When CdAgScTe3 in P1 is calculated with PBEsol, the D<sub>calc</sub> is 5.401 g/cm³, the avg. NN distance r<sub>NN</sub> is 2.757 Å and the average distance between Cd and its 4 nearest neighbours is 2.817 Å.

We ran r2SCAN on VTa<sub>2</sub>N<sub>3</sub> in R32, rhombohedral and found that its N(E) within ~0.2 eV of E<sub>F</sub> is 0.042 states/eV per atom.

When Ir<sub>3</sub>SnPb<sub>2</sub> in R32, rhombohedral is calculated with r²SCAN+SOC, the formation enthalpy is 0.08 eV/atom.

We ran r2SCAN on SrZn<sub>2</sub>Ga in R-3m, rhombohedral and found that its polycrystalline transverse sound velocity is 2.109 km s⁻¹ and its Debye temperature derived from elastic moduli is 247.4 K.

We ran PBEsol on Mg4GeTe3S2 in Cm (remark: doubtful) and found that its mean clamped-ion dielectric constant is 14.76 and its directionally averaged long-wavelength refractive index is 3.842.

As measured, BaO (Fm-3m) has a formation enthalpy of -553.5 kJ/mol. We ran r2SCAN on BaO (barium oxide) in P6<sub>3</sub>/mmc, hexagonal and found that its formation enthalpy is -2.72 eV/atom.

When CsRb3Na2P2 in P3m1 is calculated with SevenNet-l3i5 (machine-learned potential), the formation enthalpy is -0.24 eV/atom.

When Ga8TeSe7 in P3m1 (+1.5% uniaxial strain along [11-20], other dimensions held) is calculated with r²SCAN+D3(BJ), the calculated energy band gap is 0.97 eV.

Experimentally, unstrained MnSi (P213) has a highest zone-centre phonon of 447 cm⁻¹ (single crystal, 288 K, Raman scattering). We ran PBEsol on FeSi-type manganese monosilicide (+0.75% biaxial strain in the (001) plane) (remark: without LO-TO splitting) and found that its highest phonon wavenumber at q = 0 (without LO–TO splitting) is 474 cm^-1.

As measured, IrGe (orthorhombic MnP-type, Pnma) has a Debye temperature of 158 K (ceramic, calorimetric, low-temperature specific heat fit below 6 K). When IrGe in P2<sub>1</sub>3, cubic is calculated with PBEsol, the VRH Poisson's ratio is 0.382, the v<sub>L</sub> (polycrystal) is 4.481 km s⁻¹, the polycrystalline transverse sound velocity is 1.960 km s⁻¹ and the Debye temperature derived from elastic moduli is 270.9 K.

When Hf2S in P63/mmc (-0.75% biaxial strain in the (0001) plane) is calculated with MS-B86bl (remark: doubtful), the N(E) within ~0.2 eV of E<sub>F</sub> is 0.473 states/eV per atom.

We ran GAM on ordered Ba<sub>0.5</sub>Sr<sub>0.5</sub>Cd<sub>2</sub>N<sub>2</sub> in C2/m, monoclinic and found that its volume is 18.8 A^3/atom.